Calculated properties

BeCdSe2 [Pna2_1, #33]; HSE06; volume 22.2 Å³/atom
NbW3S6Se2 [P3m1], Cl substituting for Se (site 2 of 2), 1 in 8; rVV10; density of states within about 0.4 eV of the Fermi level 0.307 states/eV per atom
MgSc2Sn [P4/mmm, #123], neutral Sc-on-Sn antisite, 32 atoms per supercell, pure elements as reference; LDA (remark: doubtful: it includes the strain energy of another functional's geometry); defect formation energy 2.43 eV
ScCu5Sn2 [P4/mmm, #123]; r2SCAN; density of states within about 0.4 eV of the Fermi level 0.317 states/eV per atom
Te3SeO8 [C2, #5]; PBEsol (remark: doubtful); mean distance to the nearest neighbour 1.853 Å
TiSn4S8Se2 [C2/m, #12], two-dimensional structure, 2-layer slab; LDA (remark: doubtful: the gap is so narrow that the bands may be crossed or inverted); calculated band gap 0.14 eV
La2ScTe2S2 [I4/mmm, #139], neutral N interstitial, 35-atom simulation cell; r²SCAN+SOC; density of states within about 0.4 eV of the Fermi level 0.449 states/eV per atom
Mg5ZnGa6 [Immm], (001) surface, 19.0 Å film; HSE06; density of states within about 0.2 eV of the Fermi level 0.336 states/eV per atom
GeSi5 [Amm2, #38]; HSE06; calculated widest gap near the Fermi level 0.952 eV; calculated gap between filled and empty levels 0.952 eV
Sc10Ga3Bi3 [P-62m, #189], neutral Sc self-interstitial, 32-atom simulation cell; PBEsol; density of states within about 0.4 eV of the Fermi level 0.982 states/eV per atom
hexagonal boron nitride, two-dimensional structure, 2-layer slab; LDA; electron affinity 1.82 eV; vs expt.: BN (cubic, F-43m): electron affinity -0.3 eV
Sr2Pt4Ga3Bi [C222, #21], neutral vacancy on the Sr sublattice, 30 atoms per supercell, pure elements as reference; MS-PBEl (remark: doubtful: it includes the strain energy of another functional's geometry); defect formation energy 3.64 eV
A15 V3Ge [Pm-3n, #223], substitutional Ca on the vanadium site, site fraction 1/24; r2SCAN; substitution energy 3.35 eV
La3Mn2Sb3O14 [R-3m, #166]; PBEsol; largest spin moment on one atom 4.218 μB
paraelectric barium aluminum oxide, substitutional As on the O site (5-fold site), site fraction 1/24; r2SCAN; calculated widest gap near the Fermi level 2.942 eV; calculated gap between filled and empty levels 0.000 eV; vs expt.: BaAl2O4 (P63): optical gap 6.5 eV (roughly, at 10 K, by ultraviolet excitation spectroscopy, on a powder)
(10-10)-oriented Ti2Co3Si surface [P6_3/mmc, #194], d_slab = 12.4 Å; r²SCAN+rVV10; calculated band gap 0.00 eV
fergusonite lutetium orthotantalate [C2/c, #15], substitutional Te on the Lu site, site fraction 1/4; HSE06; calculated widest gap near the Fermi level 3.179 eV; calculated gap between filled and empty levels 0.973 eV; net spin moment of the cell 1 μB; largest spin moment on one atom 0.238 μB
(010)-oriented CdHg2Se3 surface [Cc, #9], d_slab = 19.5 Å; PBEsol; ionization energy 5.28 eV
(110)-oriented ZnAl surface [P4/mmm, #123], d_slab = 6.0 Å; rev-vdW-DF2; calculated band gap 0.00 eV
(100)-oriented BaRh2Zn2 surface [I4/mmm, #139], d_slab = 11.2 Å; vdW-DF3-opt2 (remark: doubtful: it includes the strain energy of another functional's geometry); surface energy 1.16 J/m2
(100)-oriented Sr2Ir2Si surface [C2/c, #15], d_slab = 9.6 Å; vdW-DF-cx (remark: doubtful: it includes the strain energy of another functional's geometry); surface energy 1.44 J/m2
VOs [Pm-3m], neutral Os vacancy, 32-atom cell; r2SCAN; density of states within about 0.4 eV of the Fermi level 0.816 states/eV per atom; spin polarisation near the Fermi level 49.09 %; net spin moment of the cell 11.14 μB; largest spin moment on one atom 1.098 μB
Mn2Co4AlSn [C2/m, #12]; HSE06 (remark: doubtful); volume 14.2 Å³/atom
(10-10)-oriented BaTiV2O8 surface [P-3m1, #164], d_slab = 9.5 Å; HSE06; calculated band gap 4.18 eV